First-principles data

When Pt5SSe4Te5 [P3m1] is calculated with N12 (remark: doubtful: it includes the strain energy of another functional's geometry), the formation energy from the elements is -0.3 eV atom⁻¹.
We ran GGA-PBEsol on Ga6PAs5 [Cm] (ε_biax = -1% in the (010) plane) and found that its computed band gap E_g is 0.7 eV.
When BeCd5O6 [P3m1] is calculated with SevenNet-l3i5 (machine-learned potential), the volume per atom is 16 Å³/atom.
When CI3F3Ge [C2/m] is calculated with LDA, the m_e* is 1.14 m_e.
When C12H12S4 [C2/m] (P = 4.5 GPa) is calculated with HSE06+D3, the ρ is 1.857 g/cm3, the nearest-neighbor distance averaged over all atoms is 1.220 Å and the average first-shell bond length around the S site is 1.696 Å.
We ran r²SCAN on Zn4S3Te [Pm] and found that its static dielectric constant ε_0 is 9.
We ran MS2 on ZrTeSe4 [C2/m] (remark: doubtful: it includes the strain energy of another functional's geometry) and found that its formation energy from the elements is -0.7 eV atom⁻¹.
We ran SevenNet-0 (machine-learned potential) on Ta2Mn3Co [R-3m] and found that its K_0 is 190 GPa.
We ran vdW-DF2 on FeCo4Pd2Pt3 [Pmm2] (P = 5 GPa) and found that its magnetization M is 1.2 μB/atom.
When SrRuTeO6 [P-31c] is calculated with GGA-PBEsol, the maximum spin magnetic moment on a single atom is 1.448 Bohr magnetons and the total-energy difference E − E(ordered P312) is -0.016 meV per atom.
When TiReSe4 [P2/m] is calculated with r2SCAN+rVV10, the density of states within about 0.2 eV of the Fermi energy is 0.473 states/eV per atom.
We ran r²SCAN on YCoZn4 [F-43m] and found that its length of lattice vector a is 7.146 Å, its ρ is 7.452 g/cm3, its nearest-neighbor distance averaged over all atoms is 2.654 Å, its shortest center-to-vertex distance in the Co coordination polyhedron is 2.960 Å and its longest Co bond length in the first coordination shell is 3.094 Å.
We ran r²SCAN on Fe3Pd3Mn2 [Pmmm] (ε_biax = -0.8% in the (001) plane) (remark: not the ground state) and found that its density of states within about 0.2 eV of the Fermi energy is 0.558 states/eV per atom, its electron spin polarization in an energy window around E_F is -55.45 %, its maximum spin magnetic moment on a single atom is 3.964 Bohr magnetons, its E_strain is 1.294 meV per atom and its average in-plane stress (σ_xx + σ_yy)/2 (tensile > 0) is -1.755 GPa.
When Hf5AlRh4 [P4/mmm] is calculated with PET-OMat-S (machine-learned potential), the K_0 is 156 GPa.
When TiMo2Si3C6 [P3m1] is calculated with PET-OMat-S (machine-learned potential), the K_0 is 191 GPa.
When ordered Mg0.5Zn0.5Se [R3m] is calculated with r2SCAN+D4, the m_e* is 0.16 m_e.
When Sr2Ca4SeTe5 [C2/m] (under uniaxial strain of -2% in the [010] direction) is calculated with GGA-PBEsol (remark: doubtful), the m_e* is 0.34 m_e.
When ordered Mg0.25Zn0.75Se [P-4m2] is calculated with GGA-PBEsol, the elastic stiffness constant C13 is 50.16 GPa, the elastic stiffness constant C33 is 81.50 GPa, the elastic stiffness constant C44 is 31.42 GPa, the ν_H is 0.325, the polycrystalline longitudinal elastic wave velocity v_l is 4.397 km s⁻¹ and the isotropic aggregate V_S is 2.237 km s⁻¹.
We ran r²SCAN on epsilon1-tricopper germanide [Pmmn] and found that its density of states within about 0.2 eV of the Fermi energy is 0.263 states/eV per atom.
When MgNi2O5 [Cmcm] (moments aligned ferromagnetically) is calculated with GGA-PBEsol (remark: doubtful), the formation energy from the elements is -1.0 eV atom⁻¹.
When Zr2GeAs3 [P-4m2] is calculated with WC, the density of states within about 0.2 eV of the Fermi energy is 0.329 states/eV per atom.
We ran SevenNet-l3i5 (machine-learned potential) on RuNi6Cu5 [Immm] and found that its volume per atom is 11 Å³/atom.
When Mg2C3 (dimagnesium tricarbide) [Pnnm] (ε_biax = +2% in the (001) plane) is calculated with HSE, the length of lattice vector a is 5.371 Å, the lattice parameter b is 6.523 Å, the c lattice constant is 3.663 Å, the ρ is 2.190 g/cm3, the nearest-neighbor distance averaged over all atoms is 1.683 Å and the shortest center-to-vertex distance in the Mg coordination polyhedron is 2.221 Å. In experiments on Mg2C3 (Pnnm), a = 5.279 Å (powder X-ray diffraction, on the paper's own axes). In experiments on unstrained Mg2C3 (Pnnm), the density is 2.21 g/cm³ (X-ray density).
We ran PET-OMat-S (machine-learned potential) on Cu2SnTe3 [Cc] (atomic ordering with Cc symmetry) and found that its volume per atom is 29 Å³/atom.